Computed values

PBE+SOC run on CsCl-type caesium auride (space group Pm-3m) finished: m_e* = 0.27 mₑ
CHGNet 0.3.0 (machine-learned potential) run on CoNiSi4 (space group P4/mmm), at 3 GPa (remark: without LO-TO splitting) finished: maximum zone-center phonon frequency (no LO-TO splitting) = 250 1/cm
GGA-PBE run on ordered Sn0.5Si0.5O2 (space group C2), under 1.5 GPa pressure finished: calculated minimum direct energy gap = 2.894 eV
GGA-PBEsol run on ordered Sc0.5Al0.5N (space group Cm), (010)-plane biaxial strain: -1.5% finished: m_e* = 1.14 mₑ
LDA run on ordered LiTa0.5Nb0.5O3 (space group R-3) (remark: doubtful: it includes the strain energy of another functional's geometry) finished: heat of formation = -3.0 eV atom⁻¹
GGA-PBE run on ZrSi2O6 (space group C222), at 4 GPa finished: m_e* = 0.59 mₑ
PW91 run on ordered LiCl0.8Br0.2 (space group I4/mmm) finished: calculated band gap = 5.6 eV
r²SCAN run on rock-salt stannous selenide finished: heat of formation = -0.4 eV atom⁻¹ [expt.: SnSe (Pnma): formation enthalpy = -91 kJ/mol (298 K, thermochemical tables)]
PET-MAD-S 1.6 (machine-learned potential) run on ZrCuSi2 (space group P4/nmm), (001) in-plane biaxial strain of -3%, no out-of-plane cell relaxation finished: total energy per atom referenced to zero strain = 29.27 meV atom⁻¹, mean biaxial stress (tension positive) = -10.99 GPa
PET-OMat-S (machine-learned potential) run on LaCeH6 (space group R-3m) finished: shear modulus (VRH average) = 25.28 GPa, polycrystalline Young's modulus (Hill) = 67.79 GPa, elastic constant C11 = 139.1 GPa, elastic constant C12 = 46.73 GPa, elastic constant C13 = 26.05 GPa, elastic constant C33 = 161.9 GPa
PET-OMat-S (machine-learned potential) run on Ag12Sn3Sb (space group Pmm2), uniaxial strain ε = +0.5% along [100] finished: total energy per atom referenced to zero strain = 0.079 meV atom⁻¹, uniaxial stress (tension positive) = 0.250 GPa
GGA-PBEsol run on NbMoO5 (space group Amm2), (010)-plane biaxial strain: +1% finished: average DOS within approximately ±0.2 eV of the Fermi level = 0.286 states/eV per atom, near-E_F spin polarization = 23.91 %, total energy per atom referenced to zero strain = 3.141 meV atom⁻¹, mean biaxial stress (tension positive) = 3.900 GPa
r²SCAN run on Cd2ZnSe3 (space group I-4m2), +3% biaxial strain in the (001) plane finished: hole eff. mass (directional harmonic avg.) = 0.281 mₑ, total energy per atom referenced to zero strain = 7.188 meV atom⁻¹, mean biaxial stress (tension positive) = 1.440 GPa
GGA-PBEsol run on SnLaSbTe4, sheet (remark: doubtful) finished: EA = 5.3 eV
GGA-PBEsol run on TaWCo6 (space group P-6m2), (11-20) in-plane biaxial strain of -3.6%, no out-of-plane cell relaxation (remark: doubtful) finished: mean biaxial stress (tension positive) = -30.75 GPa
r²SCAN run on NbAg (space group Pmma) finished: length of lattice vector a = 4.750 angstrom, lattice parameter b = 2.752 angstrom, unit-cell edge length c = 5.308 angstrom, D_calc = 9.613 g/cm^3, mean nearest-neighbour distance = 2.752 angstrom, d_min(Ag–any atom) = 2.752 angstrom